Ge₂VO₆ in C2/c was studied in r²SCAN+U, where its magnetization M equals 0.1 μB per atom.
(NH₄)₃MgZn₄In₂F₁₅ in C2 was studied in DFT-HSE06, where its calculated direct band gap equals 4.80 eV and its calculated band gap with SOC equals 4.74 eV.
CsLi₄AlAs₂S in Ibam was studied in r²SCAN+rVV10, where its formation energy from the elements equals -1.0 eV/atom.
Within DFT-r2SCAN, OsRh₂Ir₂Pt in P4mm is found to have a G of 181 GPa and a Young's modulus of 458 GPa.
Co3Ru in P-6m2 was studied in DFT-r2SCAN, where its calculated energy gap equals 0.0 eV.
ScFe₂ in Fd-3m was studied in DFT-PBEsol, where its magnetization M equals 0.8 μB per atom. In experiments on ScFe2 (P63/mmc), the net moment is 0.773 μB/atom (at 4 K, from magnetisation isotherms, on a powder).
Within DFT-r2SCAN, the (1 0 3) facet of VMo₂Si₆ in Immm is found to have a workfunction of 4.4 eV.
Within r²SCAN+rVV10, TlIn₄Al₅F₃₀ in P-1 is found to have a crystallographic density Dx of 4.73 g/cm³, an energy above the lowest-energy combination of other phases of 10 meV/atom and a cohesive energy Ec of 4.74 eV/atom.
Within r²SCAN+rVV10, GaCrS₃ in P3c1 (remark: the magnetic order is undecided) is found to have a max. atomic moment of 2.77 Bohr magnetons, a spontaneous magnetization of 0.35 T and a FM stabilisation energy against the most favourable competing order of 0.0 meV per magnetic atom.
Within DFT-r2SCAN, BiIn2O3F3 in P21/c is found to have an average volume per atom of 13 A^3/atom.
Within r²SCAN+rVV10, the (101) surface of Li2Mg2Hg3Al2S9 in P1 is found to have an E_surf of 0.7 J m⁻².
Ca7GdOF15 in P-6m2 was studied in DFT-r2SCAN, where its average volume per atom equals 12 A^3/atom.
SrAg₂SiS₄ in I222 was studied in r²SCAN+rVV10, where its compression modulus equals 56 GPa.
BiTe in R-3m was studied in DFT-r2SCAN, where its average volume per atom equals 36 A^3/atom. In experiments on BiTe (P-3m1), the volume is 33.94 Å³/atom (diffraction).
Within the free ion's multiplets, CsDySe₂ in R-3m is found to have a 300 K effective moment of the f-block ion in the free-ion limit of 10.6 Bohr magnetons.
Sr₅In in P2₁/c was studied in DFT-r2SCAN, where its magnetization M equals 0.1 μB per atom.
The (1 0 0) facet of CdTe₂ in Pa-3 was studied in r²SCAN+rVV10, where its E_surf equals 0.3 J m⁻².
Within DFT-r2SCAN, the (10-3) surface of Zr19Te20 in Pm is found to have an E_surf of 1.0 J m⁻².
Sr₃HfO₅ in P4/mbm was studied in r²SCAN+rVV10, where its crystallographic density Dx equals 6.14 g/cm³, its energy above the lowest-energy combination of other phases equals 50 meV/atom and its cohesive energy Ec equals 6.34 eV/atom.
ZrSb2 in I4/mcm was studied in DFT-PBEsol, where its compression modulus equals 98 GPa.
Within DFT-HSE06, InAlO2 in Pna21 is found to have a calculated energy gap of 1.7 eV.
K₃La₂V₃O₁₂ in C2/c was studied in G0W0@r²SCAN (with r²SCAN's spin-orbit coupling added), where its calculated smallest direct gap from G0W0 with spin-orbit coupling equals 6.22 eV and its calculated direct QP gap minus fundamental QP gap (G_0W_0, SOC included) equals 0.00 eV.
The (210) surface of Sc2OsGa in Fm-3m was studied in DFT-r2SCAN, where its E_surf equals 1.9 J m⁻².
PdHfTi₂S₆ in Cm was studied in DFT-r2SCAN, where its compression modulus equals 59 GPa.